According to GGA-PBE, YLuO3 [R3c] (+0.75% strain applied along the [11-20] axis) has a calculated band gap of 4.5 eV. According to GGA-PBEsol, BaMnS3 [P63/mmc] (no spin) has a calculated band gap of 0.0 eV. According to GGA-PBE, γ-TiFeH2 [Cmmm] ((001) biaxial strain, ε∥ = -2.4%, ε⊥ = 0) has a calculated band gap of 0.0 eV. According to DFT-LDA, Pt3S4Se2 [P-3m1] (+3% biaxial strain in the (0001) plane) has a calculated band gap of 0.0 eV. At the DFT-LDA level, GeSiN2O [Cm] ((001) biaxial strain, ε∥ = +2%, ε⊥ = 0) shows a calculated band gap of 3.3 eV. At the GW (G0W0 from PBE) level, half-Heusler TiCoSb ([110] axis strained by +2.4%, remaining dimensions unchanged) shows a calculated band gap of 1.4 eV. According to PBE0, ordered In0.5Sc0.5N [P-4m2] has a calculated band gap of 3.1 eV. According to revPBE, ordered Ba0.5Sr0.5ZrS3 [P-6m2] (under 0.5 GPa) has a calculated band gap of 0.0 eV. According to HSE06@PBE, Sr2AlTaO6 [P4/mmm] has a calculated band gap of 3.0 eV. At the HSE06@PBE level, ordered In0.5Al0.5N [R-3m] ((0001) biaxial strain, ε∥ = +1%, ε⊥ = 0) shows a calculated band gap of 2.8 eV. Measurements on In0.5Al0.5N (alloy, wurtzite, P63mc) find an optical gap of 2.56 eV (film, sputtered on sapphire, degenerate n-type 10^20-10^21 cm-3, Burstein-Moss shifted). At the GW (G0W0 from LDA) level, cubic BaTiO3 [Pm-3m] (+1.5% biaxial strain in the (001) plane, other dimensions held) shows a calculated band gap of 3.0 eV. Experiment gives unstrained BaTiO3 (Pm-3m) a band gap of 3.41 eV (thermal gap from high-temperature equilibrium conductivity (above 600 C), conductivity minimum vs PO2). At the HSE06 hybrid DFT level, ordered Ti2Ge0.5Si0.5 [P-6m2] (remark: doubtful: the step to a band edge, which was taken from another method's bands, may not hold here) shows a calculated band gap of 0.0 eV. According to revPBE, CdCrTe2 [R3m] has a calculated band gap of 0.0 eV. According to vdW-DF-C09, HfVS4 [P-6m2] (spin-restricted) has a calculated band gap of 0.0 eV. At the LDA (VWN) level, PbSiP2 [P3m1] ((0001) biaxial strain, ε∥ = +1.6%, ε⊥ = 0) shows a calculated band gap of 0.2 eV. At the PBE0@PBE level, ordered Hf0.5Zr0.5O2 [Cmmm] (ε_biax = -2% in the (001) plane) shows a calculated band gap of 6.5 eV. At the GGA-PBE level, Mn6IrFeN2 [Fm-3m] shows a calculated band gap of 0.0 eV. At the GGA-PBEsol level, VSi [Amm2] (+0.5% strain applied along the [001] axis) shows a calculated band gap of 0.0 eV. According to GGA-PBE, SnC [P63mc] has a calculated band gap of 0.7 eV. At the GGA-PBEsol level, Y2O3 [R-3c] (at 2 GPa) shows a calculated band gap of 4.4 eV. As measured, Y2O3 (cubic, Ia-3) at ambient pressure has a band gap of 5.6 eV. According to PBE0, CdZnSSe [P3m1] (-1.5% biaxial strain in the (0001) plane) has a calculated band gap of 2.4 eV. Experimentally, Cd0.5Zn0.5S0.5Se0.5 (wurtzite, P63mc) has a band gap of 2.43 eV (film, 300 K, optical transmission). According to PBE0@PBE, AgZnF3 [Pnma] has a calculated band gap of 4.3 eV. According to AM05, TiTaRu2 [P4/mmm] (+2% biaxial strain in the (110) plane, other dimensions held) has a calculated band gap of 0.0 eV. According to AM05, Ni4AgCuSn2 [R-3m] ([0001] axis strained by +2.25%, remaining dimensions unchanged) has a calculated band gap of 0.0 eV.